2H-WSe2, +1.5% biaxial strain parallel to (0001) by r²SCAN → hole effective mass m_h* harmonically averaged over directions 0.767 mₑ; vs experiment: WSe2 (monolayer, P63/mmc): hole mass 0.45 m_e (monolayer, temperature dependence of Shubnikov-de Haas oscillation amplitude)
monoclinic GaCuSSe (Cc), -0.75% biaxial strain parallel to (001) by PBE (remark: without LO-TO splitting) → top zone-centre optical mode 319 cm^-1
hexagonal BaMnS3 (barium manganese sulfide) (P6_3/mmc) by LDA (remark: doubtful: it includes the strain energy of another functional's geometry) → formation enthalpy -1.42 eV/atom
rhombohedral Li2NbBiO6 (lithium niobium bismuth oxide) (R-3), -1% biaxial strain parallel to (11-20) by PBEsol → mean atomic volume 11.1 Å3/atom